{"formula": "zinc-blende indium arsenide", "sg": "F-43m, #216", "case": "(001) plane strained biaxially by -1%", "xc": "PET-OMat-S (machine-learned potential)", "mean atomic volume [Å³/atom]": 29.4, "experiment": "unstrained InAs (F-43m): volume 27.79 Å³/atom (diffraction)"}
{"formula": "FePt2Ni", "sg": "P4/mmm", "case": "at 4.5 GPa", "xc": "EAM (force field)", "mean atomic volume [Å³/atom]": 12.5}
{"formula": "Sr3SiS", "sg": "P3m1, #156", "xc": "PET-OMAD-S (machine-learned potential)", "mean atomic volume [Å³/atom]": 33.0}
{"formula": "ordered Si0.5Sn0.5", "sg": "P2/c, #13", "xc": "GGA-PBEsol", "calculated Eg [eV]": 0.00}